First-principles data

SnPtS2Se2, sheet by rVV10 (remark: doubtful) → VBM depth below vacuum 6.01 eV
In4AlNP4 (R3m, rhombohedral) by PET-OMat-S (machine-learned potential) → mean atomic volume 23.2 Å³/atom
ordered InP0.5Sb0.5 (Cm, monoclinic), under biaxial strain of -1.5% in the (001) plane by DFT-LDA → mean atomic volume 22.8 Å³/atom
ordered In0.8Ga0.2Bi (R3m, rhombohedral), under biaxial strain of +0.75% in the (0001) plane by PBE+D3(BJ) (remark: doubtful) → electronic density of states near the Fermi level (within about 0.2 eV) 0.113 states/eV per atom
Ge2SSe (Pmn21), +1.6% biaxial strain in the (010) plane, other dimensions held by rev-vdW-DF2 (remark: doubtful) → electron band mass 0.30 m0
ordered CdS0.5Se0.5 (P3m1, trigonal) by DFT-LDA → bulk modulus K 68 GPa
wurtzite GaAs (P63mc), +2.4% biaxial strain in the (0001) plane, other dimensions held by PBE+D3(BJ) (remark: without LO-TO splitting) → highest phonon wavenumber at q = 0 (without LO–TO splitting) 255 cm-1; vs measured: GaAs (P63mc): highest zone-centre phonon 267 cm⁻¹ (nanostructure, Raman scattering at room temperature)
Li2CuBi (Fm-3m, cubic) by PET-OMat-S (machine-learned potential) → E_form -0.18 eV per atom